First-principles data

Formula	Space group	System	expt.	Functional	Remark	Result
monoclinic Al₂NP	Cm, no. 8	germanium on the phosphorus site (Ge_P) (site 1 of 2), 1 out of 8	-	B3PW91	doubtful: a missing or small moment may come from starting with too little spin, or none	calculated widest gap near the Fermi level 0.810 eV; net spin moment of the cell 0.000 μB; largest spin moment on one atom 0.000 μB
Mg2SiO4	P-3m1	Ga substituting for Si, 1 in 6	undoped Mg2SiO4 (forsterite, Pnma): band gap 7.8 eV	hybrid DFT (HSE06)	-	calculated widest gap near the Fermi level 5.405 eV; calculated gap between filled and empty levels 0.828 eV; net spin moment of the cell 1 μB; largest spin moment on one atom 0.298 μB
monoclinic Cd₅MgS₂Te₄	Cm, no. 8	-	-	r2SCAN0	-	calculated widest gap near the Fermi level 2.115 eV; calculated gap between filled and empty levels 2.115 eV
monoclinic Cd₄GeSiO₈	P2/m, no. 10	neutral germanium interstitial (Geᵢ), supercell of 28 atoms	-	r2SCAN+D3(BJ)	-	calculated widest gap near the Fermi level 1.333 eV; calculated gap between filled and empty levels 0.075 eV
CsSbF4	C2	Cl substituting for F (1-fold site), 1 in 16	-	r2SCAN+D3(BJ)	-	calculated widest gap near the Fermi level 4.697 eV; calculated gap between filled and empty levels 4.697 eV
chalcopyrite zinc tin diphosphide	-	nitrogen on the phosphorus site (N_P), 1 out of 16	undoped ZnSnP2 (chalcopyrite, I-42d): band gap 1.45 eV	SG4	-	calculated widest gap near the Fermi level 0.344 eV; calculated gap between filled and empty levels 0.344 eV
beta-gallium mononitride	-	vanadium on the gallium site, 1 out of 16	undoped GaN (zincblende, F-43m): band gap 3.3 eV (0 K)	DSH	doubtful	calculated widest gap near the Fermi level 3.327 eV
rhombohedral Zn₂ScSbO₆	R3, no. 146	bismuth on the antimony site (Bi_Sb), 1 out of 4	-	rev-vdW-DF2	-	calculated widest gap near the Fermi level 1.901 eV; calculated gap between filled and empty levels 1.901 eV
tetragonal ordered GaP₀.₂Sb₀.₈	I-4, no. 82	silicon on the gallium site (Si_Ga) (next to 4 Sb), 1 out of 20	-	hybrid DFT (HSE06)	-	calculated widest gap near the Fermi level 0.938 eV; calculated gap between filled and empty levels 0.000 eV
monoclinic Ga₆AsSb₅	C2, no. 5	-	-	hybrid DFT (HSE06)	-	calculated widest gap near the Fermi level 0.775 eV; calculated gap between filled and empty levels 0.775 eV
ScSbSe2Te	-	S substituting for Te (next to 3 Sb) in a sheet, 1 in 6	-	HSE12s	-	calculated widest gap near the Fermi level 1.424 eV; calculated gap between filled and empty levels 1.424 eV
triclinic Zn₇AlS₅Te₃	P1, no. 1	dopants on mutually distant sites	-	hybrid DFT (HSE06)	-	calculated widest gap near the Fermi level 1.730 eV; calculated gap between filled and empty levels 0.000 eV
A-type Y2O3	P-3m1	Gd substituting for Y, 1 in 18	undoped Y2O3 (cubic, Ia-3): band gap 5.6 eV	DFT (PBEsol)	-	calculated widest gap near the Fermi level 3.630 eV; calculated gap between filled and empty levels 3.630 eV
orthorhombic tantalum(V) oxide	Pmmn, no. 59	-	Ta2O5 (phase not stated): band gap 3.9 eV	WC	-	calculated widest gap near the Fermi level 2.112 eV; calculated gap between filled and empty levels 2.112 eV
trigonal ZnCdMgSe₃	P3m1, no. 156	-	-	hybrid DFT (HSE06)	-	calculated widest gap near the Fermi level 2.071 eV; calculated gap between filled and empty levels 2.071 eV
monoclinic lithium cobalt(II) phosphate	C2/c, no. 15	-	LiCoPO4 (Pnma): optical gap 4.6 eV (powder, main absorption edge in diffuse reflectance); LiCoPO4 (olivine, Pnma): ordered moment 3.35 μB (for Co)	r2SCAN50	-	calculated widest gap near the Fermi level 9.887 eV; calculated gap between filled and empty levels 9.887 eV; largest spin moment on one atom 2.778 μB
orthorhombic diarsenic pentaselenide	Fdd2, no. 43	-	-	hybrid DFT (HSE06)	-	calculated widest gap near the Fermi level 2.746 eV; calculated gap between filled and empty levels 2.746 eV
P2Se	P21/m	-	-	HISS	-	calculated widest gap near the Fermi level 0.806 eV; calculated gap between filled and empty levels 0.806 eV
cupric molybdate-III	-	lithium on the molybdenum site (Li_Mo), 1 out of 4	-	M06-SX	not the ground state	calculated widest gap near the Fermi level 2.171 eV; calculated gap between filled and empty levels 2.171 eV; net spin moment of the cell 1 μB; largest spin moment on one atom 1.035 μB
tetragonal ordered Ge₀.₁₂₅Si₀.₈₇₅	P-4m2, no. 115	-	-	DFT (r2SCAN)	-	calculated widest gap near the Fermi level 0.686 eV; calculated gap between filled and empty levels 0.686 eV
triclinic PbSn₅SiO₈	P1, no. 1	two dopants in close proximity	-	r2SCAN+rVV10+SOC	-	calculated widest gap near the Fermi level 2.015 eV; calculated gap between filled and empty levels 2.015 eV
monoclinic ZnCu₂SiSe₃Te	Cm, no. 8	-	-	HSE12s	-	calculated widest gap near the Fermi level 1.512 eV; calculated gap between filled and empty levels 1.512 eV
H4CdCN2OCl2	P-1	Se substituting for O, 1 in 4	-	r2SCAN+D3(BJ)	-	calculated widest gap near the Fermi level 3.171 eV; calculated gap between filled and empty levels 3.171 eV
stannite CZGeS	-	nickel on the copper site (Ni_Cu), 1 out of 10	undoped Cu2ZnGeS4 (stannite, I-42m): band gap 2.25 eV (300 K, direct)	hybrid DFT (HSE06)	doubtful	calculated widest gap near the Fermi level 1.448 eV